Calculated properties

rVV10 run on tetragonal GeSi4C4Sn (I-4), neutral silicon-site vacancy (V_Si), 40-atom cell finished: calculated largest gap near E_F = 0.700 eV, calculated E_LUMO − E_HOMO = 0.700 eV
HSEsol+SOC run on BaScAuS3 (Cmcm) finished: calculated largest gap near E_F = 1.945 eV, calculated E_LUMO − E_HOMO = 1.945 eV
HISS run on orthorhombic AgCu2PS4 (Pmn2_1), palladium on the copper site (Pd_Cu), 1 in 8 (remark: doubtful) finished: calculated largest gap near E_F = 2.072 eV
M08-HX run on zircon-type ScVO4 (I4_1/amd) finished: calculated largest gap near E_F = 7.655 eV, calculated E_LUMO − E_HOMO = 7.655 eV [experiment: optical gap = 3.49 eV (77 K, lowest band of the luminescence excitation spectrum)]